At the PET-OMat-S (machine-learned potential) level, Pd$_4$TeS$_7$ (R3) (remark: doubtful: the cell and its end members may not have kept one structure) shows a ΔH$_{mix}$ relative to PdTe$_2$ (Pa-3) and PdS$_2$ (Pa-3) of 27.63 meV/atom.
According to PBE, SrPbHfTiO$_6$ (I-4) has a mean atomic volume of 13 Å³/atom.
In experiments on bulk Nb (Im-3m), the band gap is 0 eV (a metal, no gap). According to r²SCAN, a (110)-oriented Nb surface (18.7 Å film) has a calculated E$_g$ of 0.0 eV.
According to HSE06@PBE, the (010) facet of InAlGa₂S₆ (Cm, monoclinic) (7.4-Å-thick slab) has an ionization potential (IP) of 6.1 eV.
According to PBEsol, a (100)-oriented ZrO$_2$ surface (P4$_2$/nmc) (14.3 Å film) has an ionization potential (IP) of 5.8 eV.
According to PBEsol, a neutral H interstitial in HfGeO4 (Cmmm) (24-atom cell) has a calculated largest eigenvalue gap in the neighborhood of the Fermi level of 1.641 eV and a calculated HOMO-LUMO gap of 0.000 eV.
At the optB88-vdW level, Ga$_2$Al$_2$P$_3$N (Fmm2) (remark: doubtful) shows a conduction-band effective mass of 0.20 m_e.
According to PBEsol, a neutral O vacancy (site 2 of 4) in K3Ta2NbO9 (P4/mmm) (30-atom cell) has an average displacement of first-nearest-neighbor atoms away from the defect site of 0.161 angstrom and a largest displacement of a host atom of 0.166 angstrom.
At the PBE level, D03 Ti$_3$Nb shows a mean atomic volume of 17 Å³/atom.
According to revPBE, a (010)-oriented monoclinic HfO$_2$ surface (7.8 Å film) (remark: doubtful: it includes the strain energy of another functional's geometry) has a surface energy of 2.3 J/m².
According to PBE, the (11-20) surface of CuAlNCl (P3m1) (8.1 Å film) has a mean distance to the closest neighbouring atom of 1.983 angstrom, a slab thickness between the outermost nuclei of 8.091 angstrom and a minimum interatomic distance of 1.774 angstrom.
At the LDA level, a (010)-oriented GeSe$_2$ surface (Fdd2) (21.3 Å film) shows an EA of 4.6 eV.
In the lab, bulk SnS (orthorhombic puckered-layer (Pmcn), Pnma) shows a smallest direct gap of 1.28 eV (300 K, polarized reflection/transmission). According to r2SCAN+rVV10, a two-dimensional crystal of α-SnS (Pnma) (3 layers) has a calculated minimum direct band gap of 1.620 eV.
At the LDA level, a neutral tin antisite on the silicon site in Si$_2$GeSn (P-4m2) (under +2.4% of biaxial strain in the (001) plane, 32-atom cell) shows an average displacement of first-nearest-neighbor atoms away from the defect site of 0.158 angstrom and a largest displacement of a host atom of 0.160 angstrom.
According to PET-MAD-S 1.6 (machine-learned potential), ZrTi$_2$N$_3$ (Immm) has a G$_H$ of 142.9 GPa, a Young's modulus (Voigt–Reuss–Hill average) of 357.7 GPa, a VRH Poisson's ratio of 0.251, a polycrystalline longitudinal sound velocity of 8.434 km s⁻¹, a shear sound speed (polycrystalline) of 4.862 km s⁻¹ and a Debye characteristic temperature from elastic data of 734.5 K.
According to PBEsol, a (101)-oriented PtGe$_4$ surface (P4/nbm) (7.6 Å film) has a mean distance to the closest neighbouring atom of 2.516 angstrom, a slab thickness between the outermost nuclei of 6.272 angstrom and a minimum interatomic distance of 2.468 angstrom.
According to PBEsol, In$_2$GaAl$_3$P$_6$ (P31m) has a mean atomic volume of 22 Å³/atom.
As measured, ZnTe (F-43m) has an ionisation energy of 5.79 eV. According to HSE06@PBE, a (10-10)-oriented wurtzite ZnTe surface (11.3 Å film) has an ionization potential (IP) of 5.7 eV.
At the r²SCAN level, a neutral Si interstitial in LaRhSi3 (I4mm) (25-atom cell, from the pure elements) shows a formation energy E$_f$ of 2.6 eV.
At the LDA level, a neutral magnesium vacancy (site 2 of 4) in Mg$_4$SSe$_3$ (R3m) (32-atom cell) shows an average displacement of first-nearest-neighbor atoms away from the defect site of 0.083 angstrom and a largest displacement of a host atom of 0.332 angstrom.
According to MACE-MPA-0 (machine-learned potential), PdNiGeSi (Pmn2$_1$) has a G$_H$ of 53.80 GPa, a Young's modulus (Voigt–Reuss–Hill average) of 142.8 GPa, a VRH Poisson's ratio of 0.327, a polycrystalline longitudinal sound velocity of 5.190 km s⁻¹, a shear sound speed (polycrystalline) of 2.631 km s⁻¹ and a Debye characteristic temperature from elastic data of 362.6 K.
According to SCAN, the (11-20) surface of KO3Br (R3m) (6.0 Å film) has a calculated minimum direct band gap of 5.094 eV.
At the PBE level, a (100)-oriented tetragonal rutile VO$_2$ surface (6.9 Å film) (remark: doubtful) shows an electronic density of states near the Fermi level (within about 0.2 eV) of 0.851 states/eV per atom.
At the PBE level, the (010) surface of marcasite-type FeSe2 (Pnnm) (11.6 Å film) (remark: doubtful) shows a surface energy of 0.9 J/m².
At the LDA level, WTiC$_2$ (R-3m) shows a cell parameter a of 3.022 angstrom, a c-axis lattice parameter of 14.89 angstrom, a crystallographic density D$_x$ of 10.82 g/cm³, a mean distance to the closest neighbouring atom of 2.139 angstrom and a minimum interatomic distance of 2.137 angstrom.
At the MACE-MPA-0 (machine-learned potential) level, the (0001) surface of alpha-Ga2O3 (R-3c) (9.1 Å film) shows a surface energy of 1.0 J/m².
At the PBE level, a neutral lithium vacancy in hexagonal LiIO$_3$ (30-atom cell) shows an average displacement of first-nearest-neighbor atoms away from the defect site of 0.149 angstrom and a largest displacement of a host atom of 0.532 angstrom.
At the WC level, a two-dimensional crystal of TiPtSe$_3$Te (remark: doubtful) shows an electronic density of states near the Fermi level (within about 0.4 eV) of 0.235 states/eV per atom.
According to PBE, Hf$_4$Ni$_7$Ge$_6$ (Im-3m) has a mean atomic volume of 15 Å³/atom.
At the LDA level, P substituting for Se in WMoSeSTe2 (P3m1) (1 in 4) (remark: doubtful: it includes the strain energy of another functional's geometry) shows an energy of substitution of 0.9 eV.
At the PBEsol level, Sn$_4$P$_4$IBr$_3$ (P1) shows a formation energy per atom of -0.2 eV per atom.
At the GFN1-xTB (tight binding) level, SnPbSi$_4$Ge$_6$ (C222) shows a compression modulus of 69 GPa.